{"formula": "KTe4 (potassium telluride)", "sg": "R-3", "xc": "r²SCAN+rVV10", "volume per atom [Å3/atom]": 40}
{"formula": "Mn2TiIrO6 (manganese titanium iridium oxide)", "sg": "R3", "xc": "r²SCAN+U", "volume per atom [Å3/atom]": 11}
{"formula": "Ba2Fe6O11 (barium iron oxide)", "sg": "R3", "xc": "r²SCAN+U", "volume per atom [Å3/atom]": 14, "experiment": "Ba2Fe6O11 (Pnnm): volume = 13.97 Å³/atom (diffraction)"}
{"formula": "Ta3C2N", "sg": "P-3m1", "xc": "DFT (r2SCAN)", "volume per atom [Å3/atom]": 11}
{"formula": "Ca3MgCo2Ni6", "sg": "Pm", "xc": "DFT-PBE", "volume per atom [Å3/atom]": 15}
{"formula": "CrF3", "sg": "R-3c", "xc": "r²SCAN+U+rVV10", "volume per atom [Å3/atom]": 11}
{"formula": "Mn2FeF6 (manganese iron fluoride)", "sg": "P4_2/mnm", "xc": "PBE+U", "volume per atom [Å3/atom]": 14}
{"formula": "GdRu2P2", "sg": "I4/mmm", "xc": "DFT (r2SCAN)", "volume per atom [Å3/atom]": 16}